CuGaSiSe4 in C2 was studied in DFT (r2SCAN), where its calculated electronic band gap equals 1.88 eV. Nb3CoNi2Si3 in No. 156 (under biaxial strain of -0.5% in the (0001) plane) was studied in DFT (PBEsol), where its mean atomic volume equals 14.7 Å^3/atom. Within MACE-MPA-0 (machine-learned potential), Mg4CdHgSe6 in No. 1 is found to have a mean atomic volume of 28.2 Å^3/atom. Within SCAN, LaCoPdSb2 in No. 129 (remark: doubtful: it includes the strain energy of another functional's geometry) is found to have an enthalpy of formation of -0.83 eV atom⁻¹. WNi2 in No. 12 was studied in SCAN+rVV10, where its electronic DOS in a window of about ±0.2 eV centered on the Fermi energy equals 0.806 states/eV per atom. Within PET-MAD-S 1.6 (machine-learned potential), In7N3Sb2As2 in No. 1 is found to have a mean atomic volume of 23.3 Å^3/atom. Within DFT (r2SCAN), ScIn2Ga2N5 in Imm2 is found to have a Debye temperature derived from elastic moduli of 464.1 K. Within optB88-vdW, infinite-layer SrCuO2 in P4/mmm (+1.5% uniaxial strain along [001], other dimensions held) is found to have an electronic DOS in a window of about ±0.2 eV centered on the Fermi energy of 0.174 states/eV per atom and a ⟨vF⟩ of 6.939 10⁵ m/s. ZrTaW2C4 in No. 12 (under 3 GPa) was studied in optB88-vdW, where its mean atomic volume equals 11.2 Å^3/atom. Sc2FeVO6 in No. 146 (under biaxial strain of -2.4% in the (0001) plane) was studied in PBEsol+DMFT, where its largest persistent d-electron local moment in the paramagnet equals 4.708 Bohr magnetons and its largest instantaneous d-shell magnetic moment equals 4.738 Bohr magnetons. Within DFT (r2SCAN), NaAcPb2S4 in No. 67 is found to have an enthalpy of formation of -1.39 eV atom⁻¹. Rb2InBiI6 in Fm-3m was studied in PET-OMat-S (machine-learned potential), where its enthalpy of formation equals -0.98 eV atom⁻¹. CFN in No. 44 was studied in r2SCAN+D3(BJ), where its unit-cell edge length c equals 5.348 angstrom, its theoretical density equals 1.564 g/cm3 and its average distance from each atom to its closest neighbor equals 1.187 angstrom. IrNi5 in No. 189 (under biaxial strain of +0.75% in the (0001) plane) was studied in DFT (PBEsol), where its mean atomic volume equals 11.2 Å^3/atom. hexagonal molybdenum ditelluride (strained +6.75% in shear between [1-100] and [0001]) was studied in r2SCAN+rVV10, where its average distance from each atom to its closest neighbor equals 2.716 angstrom, its shortest Mo–X distance (X in the first shell) equals 2.716 angstrom and its distance from Mo to its farthest first-shell neighbor equals 2.725 angstrom. Within MS-PBEl, tungsten diselenide in No. 187 (under 1 GPa) is found to have a me* of 0.51 mₑ. Ga4In3N7 in No. 160 was studied in DFT (PBEsol), where its mean atomic volume equals 13.1 Å^3/atom. Ba3Ga4Ge2 in No. 12 (under biaxial strain of +0.75% in the (001) plane) was studied in BEEF-vdW, where its electronic DOS in a window of about ±0.2 eV centered on the Fermi energy equals 0.436 states/eV per atom. SrCuInS3 in No. 63 was studied in MACE-MPA-0+D3(BJ) (machine-learned potential), where its bulk modulus B equals 61 GPa. Within DFT (PBEsol), LaAlTa2O8 in No. 82 is found to have a me* of 1.75 mₑ. Within r2SCAN+SOC, WAl5 in No. 155 (+2% biaxial strain parallel to (10-10), zero out-of-plane strain) is found to have an electronic DOS in a window of about ±0.2 eV centered on the Fermi energy of 0.263 states/eV per atom, an elastic strain energy of 12.73 meV atom⁻¹ and a mean in-plane stress (negative in compression) of 6.466 GPa. ScMnIr4 in No. 216 (lattice fixed to that of ScMnNi4) was studied in r2SCAN+rVV10, where its magnetic moment per atom equals 0.76 Bohr magnetons per atom. Within DFT (r2SCAN), Ga3AlN4 in No. 156 ([0001] axis strained uniaxially by +0.8%) is found to have a me* of 0.22 mₑ. BaCaSbH in No. 186 was studied in optB88-vdW, where its calculated Eg^dir equals 1.876 eV. bismuth telluride in No. 11 was studied in PET-OMat-S+D3(BJ) (machine-learned potential), where its mean atomic volume equals 34.7 Å^3/atom. Measurements on Bi2Te3 (R-3m) find a volume of 33.87 Å³/atom (diffraction). Within DFT (PBEsol), Pb3MgSe4 in No. 139 is found to have a G_VRH of 29.93 GPa, a Hill-averaged Young's modulus of 76.06 GPa, a second-order elastic constant C11 of 132.1 GPa, a second-order elastic constant C12 of 14.15 GPa and a second-order elastic constant C13 of 16.80 GPa. Within DFT (PBEsol), Fr2NiH4 in I4/mmm is found to have a mean atomic volume of 23.0 Å^3/atom. Within r2SCAN+rVV10+SOC, Au8Ge in No. 139 is found to have an enthalpy of formation of 0.07 eV atom⁻¹. Within DFT-LDA, FeIr2Co in No. 59 (under biaxial strain of +2% in the (001) plane) is found to have an electronic DOS in a window of about ±0.2 eV centered on the Fermi energy of 1.327 states/eV per atom, a spin polarisation in the vicinity of the Fermi level of 26.52 % and a largest atomic spin magnetic moment of 1.952 Bohr magnetons. Cu2Au3Sn in No. 65 (lattice fixed to that of Cu2In3Sn) was studied in hybrid DFT (HSE06), where its calculated electronic band gap equals 0.00 eV. CrPt2 in No. 71 was studied in SevenNet-0 (machine-learned potential) (remark: not the ground state; doubtful: it relaxed to a cell whose proportions differ from the given one's by over 8%; without LO-TO splitting), where its top zone-centre optical mode equals 191 1/cm. Within DFT (PBEsol), La2CoO4 in Cmce (spins ferromagnetic) is found to have an enthalpy of formation of -2.73 eV atom⁻¹.